Q: What does DFT (PBEsol) give for tetragonal Sr2PtTeO6 [#87] (at p = 6 GPa)?
A: The volume is 13.3 Å³/atom.

Task: estimate the PBE+rVV10L result for a sheet of Ti2Cl3Br3 (remark: doubtful).
Answer: ionization energy 5.07 eV

Q: What does DFT (PBE) give for cubic molybdenum monocarbide [#225] (with the lattice vectors of VC)?
A: The bulk modulus is 607 GPa.

Task: estimate the DFT (r2SCAN) result for tetragonal PbZnS2 [#115].
Answer: energy of formation -0.62 eV/atom

Task: estimate the DFT (PBEsol) result for trigonal TlIn3As4 [#156].
Answer: volume 28.7 Å³/atom

Task: estimate the PBE+D3 result for a 2D form of tin(IV) sulfide (both in-plane lattice constants changed by +2%).
Answer: electron affinity 5.30 eV

Task: estimate the DFT (r2SCAN) result for tetragonal CaMnF4 [#140].
Answer: largest spin moment on one atom 4.218 μB

Task: estimate the DFT (r2SCAN) result for rock-salt LaS [Fm-3m] (remark: without LO-TO splitting).
Answer: top optical phonon 258 cm-1

Experiment gives CdS (P63mc) a transverse speed of sound of 1.8 km/s (300 K) and a Debye temperature of 215 K (from elastic constants, low-temperature limit, T = 0). Experiment gives CdS (hexagonal, P63mc) a Poisson's ratio of 0.38 (293 K, polycrystal average from single-crystal data). Experiment gives CdS (wurtzite, P63mc) a longitudinal speed of sound of 4.24 km/s.
Task: estimate the DFT (PBEsol) result for hawleyite (cadmium(II) sulfide).
Answer: Poisson's ratio (Hill average) 0.370, longitudinal speed of sound in a polycrystal 4.205 km/s, transverse speed of sound in a polycrystal 1.912 km/s and elastic Debye temperature 220.0 K

Q: What does PET-OMAD-S+D3(BJ) (machine-learned potential) give for rhombohedral ordered In0.5Ga0.5Se0.5Te0.5 [#160] (+0.5% equibiaxial strain in (0001))?
A: The lowest optical phonon at the zone centre (negative if imaginary) is 29.41 cm⁻¹.

When CdSe (P63mc) is measured, the band gap is 1.74 eV (α, 298 K).
Task: estimate the DFT (PBEsol) result for wurtzite cadmium(II) selenide.
Answer: calculated band gap 0.43 eV

Q: What does DFT (PBEsol) give for orthorhombic Ga3As2Sb [#44] (-1% equibiaxial strain in (100))?
A: The lowest optical phonon at the zone centre (negative if imaginary) is 57.73 cm⁻¹.

Task: estimate the DFT (PBE) result for tetragonal Na4MgTe2Cl2 [#139] (-2.25% strain applied along the [110] axis).
Answer: volume 26.2 Å³/atom

Experimentally, unstrained SiC (P3m1) has a volume of 10.35 Å³/atom (diffraction).
Q: What does GFN1-xTB (tight binding) give for 14H-SiC [P3m1] (-3% biaxial strain in the (10-10) plane)?
A: The volume is 10.8 Å³/atom.

Task: estimate the DFT (LDA) result for trigonal LiGaSTe [#156].
Answer: calculated band gap 0.00 eV

Task: estimate the GLLB-SC result for a 2D form of ordered W0.25Mo0.75S2 (uniaxial strain of +4.5% parallel to the shortest primitive vector).
Answer: mean electron mass 0.37 m_e

Q: What does DFT (PBE) give for trigonal RuCo2 [#164]?
A: The volume is 12.1 Å³/atom.

Q: What does DFT (PBE) give for trigonal TiHfNbN3 [#156]?
A: The energy of formation is -1.48 eV/atom.

Q: What does DFT (PBE) give for Ag2TaNbO6 [C2]?
A: The calculated smallest direct gap is 1.518 eV.

Q: What does vdW-DF-cx give for trigonal RhAsF [#156] (at p = 2 GPa)?
A: The volume is 15.4 Å³/atom.

Q: What does DFT (r2SCAN) give for CuAu-I-type GaAs0.5Sb0.5 ((001) plane strained biaxially by +2.4%, remaining dimensions unchanged)?
A: The energy relative to the unstrained cell is 12.27 meV/atom and the mean in-plane stress, positive in tension is 2.972 GPa.

In experiments on Ba2CoB6O12 (R-3), a = 7.072, c = 16.738 Å (diffraction structure determination).
Task: estimate the PBE+U result for Ba2CoB6O12 [R-3].
Answer: lattice constant a 7.128 Å and lattice constant c 17.04 Å

Q: What does PET-MAD-S 1.6 (machine-learned potential) give for monoclinic ordered HgS0.25Se0.25Te0.5 [#8]?
A: The shear modulus (Hill average) is 12.25 GPa, the Young's modulus (Hill average) is 33.53 GPa, the Poisson's ratio (Hill average) is 0.369, the longitudinal speed of sound in a polycrystal is 2.771 km/s, the transverse speed of sound in a polycrystal is 1.264 km/s and the elastic Debye temperature is 134.1 K.

Task: estimate the DFT (LDA) result for monoclinic GeSiN2O [#8] (remark: doubtful: it includes the strain energy of another functional's geometry).
Answer: energy of formation -1.41 eV/atom

Task: estimate the hybrid DFT (HSE06) result for trigonal ordered Sn0.25Ge0.625Si0.125 [#156] (shear strain of +1.12% between the [11-20] and [1-100] directions) (remark: doubtful: the step to a band edge, which was taken from another method's bands, may not hold here).
Answer: calculated band gap 0.00 eV

Q: What does DFT (PBE) give for PbBi [P4/mmm]?
A: The volume is 32.1 Å³/atom.

Q: What does DFT (PBE) give for cubic Ti4Co7Ge6 [#229] (at p = 6 GPa)?
A: The density of states within about 0.4 eV of the Fermi level is 0.632 states/eV per atom.

Q: What does DFT (PBEsol) give for orthorhombic ordered Sc0.5In0.5N [#25] (+0.75% equibiaxial strain in (001))?
A: The mean electron mass is 0.23 m_e.

Task: estimate the DFT (PBEsol) result for tetragonal copper(II) oxide [#131] (shear strain of +4.5% between the [110] and [001] directions).
Answer: density of states within about 0.2 eV of the Fermi level 0.545 states/eV per atom, mean Fermi velocity 3.028 10⁵ m/s, energy relative to the unstrained cell 0.107 meV/atom and shear stress 0.129 GPa

Q: What does PBE+U give for monoclinic AgFeF4 [#14]?
A: The largest spin moment on one atom is 4.400 μB.

Task: estimate the PET-OMat-S (machine-learned potential) result for tetragonal Co3Ni2Si10 [#139].
Answer: bulk modulus 155 GPa

Task: estimate the DFT (PBEsol) result for trigonal SnGe2S3 [#156] (remark: doubtful).
Answer: Poisson's ratio (Hill average) 0.248, longitudinal speed of sound in a polycrystal 4.401 km/s, transverse speed of sound in a polycrystal 2.547 km/s and elastic Debye temperature 307.0 K